* Nb2Ir2In (space group P4/mbm), (100) surface, 7.7 Å film: HSE06 E_vac − EF 4.2 eV
* Ni2CuAl4 (space group Amm2), (010) slab, 6.9 Å film: MS1 E_vac − EF 4.1 eV
* CrB-type YGe, (100) slab, 10.6 Å film: r²SCAN E_vac − EF 3.8 eV
* BaSr2Zn, (110) film, about 8 Å thick (on the ordered crystal's own axes), with Ca for the outermost Ba: optB88-vdW E_vac − EF 1.5 eV
* MgLa2GeO6 (space group R-3), Cu substituting for Mg, 1 in 4: r²SCAN total magnetization of the cell 1 μB
* alpha-magnesium chloride (space group R-3m): PBEsol+D3 average volume per atom 21 Å3/atom [measured: volume = 21.88 Å³/atom (diffraction)]
* TlCu3S2 (space group C2/m), (110) slab, 10.9 Å film: PBEsol surface energy σ 0.4 J/m²
* InAlB4N6 (space group P3m1), substitutional gallium on the aluminum site, 1 in 4: HSEsol theoretical widest band gap in the vicinity of the Fermi level 1.160 eV, theoretical HOMO-LUMO gap 1.160 eV
* TaMo3S6Se2 (space group P-6m2), neutral sulfur vacancy defect (site 2 of 3), 48-atom cell: r2SCAN+D3(BJ) mean density of states in a window of roughly ±0.4 eV centred on EF 0.245 states/eV per atom
* BaPt4In6 (space group P-6m2), neutral indium vacancy defect (11-fold site), 33-atom cell: r2SCAN+SOC mean density of states in a window of roughly ±0.4 eV centred on EF 0.376 states/eV per atom
* LuCuAs2 (space group P4/nmm): r²SCAN lattice parameter a 3.831 angstrom, lattice constant c 9.751 angstrom
* Ti2MoAu (space group P4/mmm), (110) slab, 9.1 Å film: mBEEF (remark: doubtful: it includes the strain energy of another functional's geometry) surface energy σ 1.9 J/m²